When InSe (R3m) is measured, the formation enthalpy is -118 kJ/mol, or -0.611 eV per atom (at 298 K). LAK gives tetragonal InSe (space group I4/mcm) a formation enthalpy of -0.64 eV per atom.
LDA gives orthorhombic Pt₃Hg₃ZnSn (space group Pmm2) a density of states N(E) averaged over approximately EF ± 0.2 eV of 0.318 states/eV per atom.
rSCAN predicts that monoclinic FePb₂TaO₆ (space group C2/m) has a magnetic moment of 0.50 μB per atom.
SevenNet-0 (machine-learned potential) predicts that trigonal Ta₆CN₂ (space group P312) has a mean atomic volume of 13.7 Å3/atom.
PET-MAD-S 1.6 (machine-learned potential) gives orthorhombic AlGa₂P₂As (space group Imm2) a lowest zone-centre optic mode frequency (negative when imaginary) of 89.22 cm^-1.
PBEsol gives Pb2ZrTiO6 (space group P4/mmm) a mean atomic volume of 13.2 Å3/atom.
HSEsol gives a 2D sheet of SnSSe a computed bandgap of 0.74 eV.
PBEsol predicts that orthorhombic KAuCl₂ (space group Amm2) has a mean atomic volume of 25.1 Å3/atom.
r²SCAN predicts that Rb3VF7 (space group P4/mbm) has a maximum atom-resolved spin moment of 0.960 μB.
r²SCAN+rVV10 gives rhombohedral Mg₂TiSiO₆ (space group R3) a mean atomic volume of 9.4 Å3/atom.
PBE gives tetragonal Li₂FeTe₂ (space group P-4m2) (↑↓↑↓ spin stacking of (001) planes) a mean atomic volume of 25.7 Å3/atom.
PBEsol predicts that hexagonal Lu₂InGaO₆ (space group P-6m2) has a mean atomic volume of 12.6 Å3/atom.
r²SCAN predicts that Hf3TaTi2N6 (space group C2/m) (-4.5% biaxial strain in the (001) plane, other dimensions held) has a density of states N(E) averaged over approximately EF ± 0.4 eV of 0.354 states/eV per atom, an E_strain of 114.1 meV atom⁻¹ and a mean in-plane stress (negative in compression) of -41.92 GPa.
r²SCAN+D3(BJ) predicts that trigonal ordered WS₀.₇₅Se₁.₂₅ (space group P3m1) (under biaxial strain of -2% in the (0001) plane) has a relative change in the (0001) interplanar spacing of 0.821 %.
Experimentally, CuInS0.5Se1.5 (alloy, I-42d) has a band gap of 1.0 eV (film, spray pyrolysis). r²SCAN gives monoclinic Cu₂In₂SSe₃ (space group C2) (remark: doubtful: so small a gap may close between the k-points) a computed bandgap of 0.05 eV.
PBE gives tetragonal SrMgTa₂N₄ (space group I-4m2) a computed bandgap of 0.00 eV.
In experiments on GeTe (Fm-3m), the volume is 27.27 Å³/atom (diffraction). LDA gives alpha-GeTe a mean atomic volume of 26.0 Å3/atom.
MACE-MPA-0 (machine-learned potential) gives tetragonal CoCuAl (space group I4mm) an elastic modulus C44 of 112.7 GPa, a Poisson's ratio (Hill) of 0.314, a longitudinal wave speed cL in a polycrystal of 5.813 km s⁻¹, a polycrystalline shear wave velocity of 3.028 km s⁻¹ and a θD from the mean sound velocity of 442.9 K.
EAM (force field) predicts that monoclinic NiAu (space group C2/m) (under biaxial strain of -1% in the (100) plane) has a mean atomic volume of 13.9 Å3/atom.
PBE gives orthorhombic InAlPAs (space group Pmm2) a computed direct gap Eg,dir of 0.659 eV.
PET-MAD-S 1.6 (machine-learned potential) gives monoclinic Zr₂TiPdSi₄ (space group Pm) (under biaxial strain of -2.4% in the (001) plane) a mean atomic volume of 16.2 Å3/atom.
As measured, unstrained Tl2As2SnS6 (P-3) has a = 6.706 Å (single crystal, 293 K, single-crystal X-ray diffraction). As measured, unstrained Tl2As2SnS6 (erniggliite, P-3) has a density of 5.24 g/cm³ (X-ray density). r²SCAN gives Tl2As2SnS6 (space group P-3) (+2.4% biaxial strain in the (0001) plane) an a of 6.876 Å, a c of 7.195 Å, a ρ of 4.902 g/cm^3, an avg. NN distance rNN of 2.481 Å, a smallest first-neighbour distance of sulfur of 2.266 Å and a d_max from S to its first coordination shell of 2.266 Å.
PET-OMAD-S (machine-learned potential) predicts that trigonal Te₂MoO₉ (space group P-3m1) (P = 3 GPa) has a mean atomic volume of 14.2 Å3/atom.
Experimentally, VO (Fm-3m) has a volume of 8.57 Å³/atom (diffraction). r²SCAN predicts that cubic VO (space group Pm-3m) has a mean atomic volume of 9.8 Å3/atom.
HSE06 predicts that tetragonal BaSnF₄ (space group P4/nmm) (under biaxial strain of -2.4% in the (001) plane) has a computed direct gap Eg,dir of 4.596 eV.
PBEsol gives orthorhombic HfNbTi₂O₈ (space group Cmm2) (shear strain of +1.5% between the [100] and [001] directions) a maximum atom-resolved spin moment of 0.218 μB, an E_strain of 0.893 meV atom⁻¹ and a shear stress of 1.737 GPa.
PBE predicts that a sheet of GeBi2Te4 (+1% biaxial strain in its plane) has an E_strain of 1.188 meV atom⁻¹ and a mean in-plane 2D stress (positive = tensile) of 0.961 N/m.
PBE predicts that tetragonal RbGaCuAs₂ (space group P-4m2) (P = 2 GPa) has a computed bandgap of 0.00 eV.
When PbSe (Fm-3m) is measured, the volume is 28.71 Å³/atom (diffraction). vdW-DF-cx gives rock-salt PbSe (space group Fm-3m) a mean atomic volume of 29.4 Å3/atom.
PBE gives BaPd2P2 (space group P4/mmm) a mean atomic volume of 21.4 Å3/atom.
WC predicts that rhombohedral LiVF₃ (space group R-3) (under biaxial strain of +0.5% in the (0001) plane) (remark: doubtful) has an electron band mass of 4.51 m_e.
PBE predicts that orthorhombic Sr₂TiSnO₆ (space group Pmm2) (lattice fixed to that of Ba₂TiSnO₆) has a computed direct gap Eg,dir of 2.519 eV.